Simulation summary

Zn2PtMn (#123), at 2.5 GPa by BEEF-vdW => volume 15 Å³/atom
Sc5In4Ge (P4/mmm) by DFT-r2SCAN => volume 22 Å³/atom
Ca2NCl (R-3m) by DFT (LDA) => volume 18 Å³/atom
Na2Se (#224) by DFT-HSE06 => volume 41 Å³/atom [lab value: Na2Se (Fm-3m): volume = 26.31 Å³/atom (diffraction)]
In4SiO8 (#12), at 12 GPa by DFT-PBEsol => volume 12 Å³/atom
Al7P6Sb (#8), +1.5% uniaxial strain along [010] by DFT-r2SCAN => volume 22 Å³/atom
V2Ti2C3N (#166) by DFT-r2SCAN => volume 9 Å³/atom